Simulation summary

TiMo₄In in F4̄3m, #216; r2SCAN; B0 191 GPa
USn in Pm3̄m, #221; HSE06; formation energy per atom -0.33 eV atom⁻¹
MoCr₅AlGa in Pmm2, #25; PBEsol; density of electronic states g(E) within roughly 0.2 eV on either side of the Fermi level 0.680 states/eV per atom
C₃H₆N₈O in P2₁/c, #14, under 1 GPa pressure; r2SCAN+D3(BJ); atomic volume 8.9 Å³ per atom; vs observed: C3H6N8O (P21/c) at ambient pressure: volume 9.62 Å³/atom (116 K, diffraction)
Tl-2212 (Ba₂CaCu₂Tl₂O₈), uniaxial strain ∥ [100]: +0.8%; PBEsol; density of electronic states g(E) within roughly 0.4 eV on either side of the Fermi level 0.153 states/eV per atom; strain energy 0.278 meV per atom; uniaxial tensile stress (negative in compression) 1.016 GPa
Ni7AuSn8 in P-3m1; HSE06; calculated electronic band gap 0.00 eV
HfScIr2 in P42/mmc; r2SCAN+SOC (remark: doubtful: the cells may differ in a second way, such as a distortion that only some of them made, so their differences needn't come from the stated change); density of electronic states g(E) within roughly 0.4 eV on either side of the Fermi level 0.655 states/eV per atom
Pb₂CaB₆O₁₂ in R3̄, #148, (0001) plane strained biaxially by -0.75%; MS-PBEl; hole effective mass (harmonic mean over directions) 1.526 m_0
HfSnS₂Te₂ in Imma, #74, (001) plane strained biaxially by +1.2%; rev-vdW-DF2; atomic volume 28.5 Å³ per atom
Rh₃Ni₅ in I4̄m2, #119; PBEsol; formation energy per atom 0.05 eV atom⁻¹
L21 VNi₂Al; LDA; density of electronic states g(E) within roughly 0.2 eV on either side of the Fermi level 0.933 states/eV per atom; Fermi velocity averaged over the Fermi surface 2.377 10⁵ m/s; GH 66.90 GPa; VRH-averaged elastic modulus E 182.1 GPa; elastic stiffness coefficient c11 250.2 GPa; elastic stiffness coefficient c12 202.4 GPa
IrNi5 in P-62m, +1.5% biaxial strain in the (0001) plane; HSE06; calculated electronic band gap 0.00 eV
Ba₄Pt in Pm3̄m, #221, (001) plane strained biaxially by +1.5%; r2SCAN-L; density of electronic states g(E) within roughly 0.2 eV on either side of the Fermi level 0.799 states/eV per atom
In2Al2PAs3 in Cmm2, +1.5% biaxial strain in the (001) plane; HSE06; atomic volume 25.1 Å³ per atom
Sn13C in I-4m2; PBEsol; formation energy per atom 0.26 eV atom⁻¹
ScVIr6 in P4/mmm; SCAN+rVV10; density of electronic states g(E) within roughly 0.2 eV on either side of the Fermi level 0.706 states/eV per atom
IrRhCoCu in P3m1, #156, noncoplanar tetrahedral spin state; LDA; density of electronic states g(E) within roughly 0.4 eV on either side of the Fermi level 1.437 states/eV per atom; largest local magnetic moment (spin contribution) 1.432 μB
MnAg₂Ga in P4/mmm, #123; LDA; magnetic moment 0.00 Bohr magnetons per atom
AlSiSb in P3m1; r2SCAN; calculated electronic band gap 0.33 eV
MgCuHfO₄ in Imma, #74; HSE06; magnetic moment 0.14 Bohr magnetons per atom
HfTiAg3 in P4mm; LDA; density of electronic states g(E) within roughly 0.2 eV on either side of the Fermi level 0.549 states/eV per atom; spin polarization P close to the Fermi level 3.19 %; largest local magnetic moment (spin contribution) 0.474 μB
SnSe in Pm-3m; HSE06; atomic volume 24.0 Å³ per atom; vs observed: SnSe (Fm-3m): volume 27.27 Å³/atom (diffraction)
Mg₂GeSiO₆ in Cc, #9, +2.4% uniaxial deformation along [001], cell otherwise fixed; r2SCAN; calculated electronic band gap 3.96 eV
CO2-III in Cmce, +1.2% uniaxial strain along [100]; rev-vdW-DF2; atomic volume 14.4 Å³ per atom; vs observed: unstrained CO2 (Pa-3): volume 14.82 Å³/atom (150 K, diffraction)
C₈H₉NSe in P1̄, #2, under 1 GPa pressure; r2SCAN+D3(BJ); minimum optical phonon frequency ω_min at the Γ point (imaginary modes negative) 57.13 cm-1
Cd₃SnO in Pm3̄m, #221; AM05; density of electronic states g(E) within roughly 0.2 eV on either side of the Fermi level 0.396 states/eV per atom
LaMnSiN in P4/nmm, #129, -3.6% uniaxial deformation along [001], cell otherwise fixed; PBEsol; average nearest-neighbor distance 2.047 angstrom; shortest bond length from Si to its first coordination sphere 1.757 angstrom; distance from silicon to the furthest atom in its first coordination sphere 1.757 angstrom
Mn₂CoGe in P4/mmm, #123; HSE12 (remark: doubtful: it relaxed to a cell whose proportions differ from the given one's by over 8%); density of electronic states g(E) within roughly 0.2 eV on either side of the Fermi level 0.202 states/eV per atom; spin polarization P close to the Fermi level 14.31 %; largest local magnetic moment (spin contribution) 4.333 μB
Cs₄NiO₄ in C2/m, #12; HSE06; magnetic moment 0.22 Bohr magnetons per atom
Ag₈Ga in I4/mmm, #139; GFN1-xTB (tight binding); B0 98 GPa
WIrCo₂ in Cmcm, #63; PBEsol; density of electronic states g(E) within roughly 0.2 eV on either side of the Fermi level 0.792 states/eV per atom; spin polarization P close to the Fermi level 0.97 %; largest local magnetic moment (spin contribution) 0.284 μB
ScGe2BiTe5 in P3m1; GLLB-SC; hole effective mass (harmonic mean over directions) 0.251 m_0